When AlGaB4N6 [Pm, #6] ((001) biaxial strain, ε = -1%) is calculated with HSE06@PBE, the calculated band gap is 4.05 eV.
We ran r²SCAN on Sr2ZrHfO6 [Amm2, #38] (relaxed from orthorhombic Amm2) and found that its calculated band gap is 4.20 eV.
We ran WC on SrRu2As2 [I4/mmm] (-1% uniaxial strain along [100]) and found that its calculated band gap is 0.00 eV. As measured, unstrained SrRu2As2 (I4/mmm) has a band gap of 0 eV (a metal, no gap).
When MgZnPI [P3m1, #156] (at 2 GPa) is calculated with GGA-PBEsol, the calculated band gap is 0.84 eV.
We ran HSE03 on PtSe2 [P-3m1] (on the lattice of SnSe2) and found that its calculated band gap is 0.74 eV. As measured, PtSe2 (1T, P-3m1) has a band gap of 0.62 eV (film, bilayer, scanning tunneling spectroscopy).
We ran HSE on Pd3PtSe4S4 [P-1, #2] (+3% biaxial strain parallel to (001), zero out-of-plane strain) (remark: doubtful: the step to a band edge, which was taken from another method's bands, may not hold here) and found that its calculated band gap is 0.27 eV.
When NbWAsP3 [Cm, #8] ((001) biaxial strain, ε = +1.2%) is calculated with GGA-PBEsol, the calculated band gap is 0.00 eV.
We ran WC on KLiTaNbO6 [C2] and found that its calculated band gap is 3.66 eV.
We ran GGA-PBEsol on CoPtNi6Si8 [Pm, #6] (at 10 GPa) and found that its calculated band gap is 0.00 eV.
We ran WC on FeCdIn8 [C222, #21] (shear strain of +5.4% between the [010] and [100] directions) and found that its calculated band gap is 0.00 eV.
When Ga2PSb [P3m1] (on the lattice of Ga2AsSb) is calculated with HSE06+D3(BJ), the calculated band gap is 0.00 eV.
When ScSi2TaO8 [I-4m2, #119] is calculated with GGA-PBE, the calculated band gap is 3.82 eV.